DFT results

We ran PET-OMat-S (machine-learned potential) on Hg2Zn6S6TeSe [Imm2] (-0.8% biaxial strain in the (001) plane) and found that its volume is 23.2 Å³ per atom.
When PtPdFe2Te8 [C2/m] (-1% biaxial strain in the (001) plane) is calculated with r²SCAN (remark: doubtful: the run may have ended in a false, metastable or unconverged electronic or spin state), the volume is 24.8 Å³ per atom.
When NbKS2 [P-6m2] is calculated with HSE, the volume is 19.9 Å³ per atom. Experiment gives NbKS2 (P63/mmc) a volume of 19.65 Å³/atom (diffraction).
When Pt4Sr3BaTe4 [C2/m] (+1% uniaxial strain along [010]) is calculated with GGA-PBEsol, the volume is 26.4 Å³ per atom.
When Na2ZnCdAs2 [P-4m2] is calculated with HSE, the volume is 22.2 Å³ per atom.
When Al3Ga2PdZn3 [P-62m] is calculated with PET-MAD-S 1.6 (machine-learned potential), the volume is 15.9 Å³ per atom.
When Mo7Cu [P4/mmm] is calculated with MACE-MPA-0 (machine-learned potential), the volume is 15.4 Å³ per atom.
We ran EAM (force field) on CoMo2 [I4/mcm] (-0.75% uniaxial strain along [110]) and found that its volume is 14.3 Å³ per atom.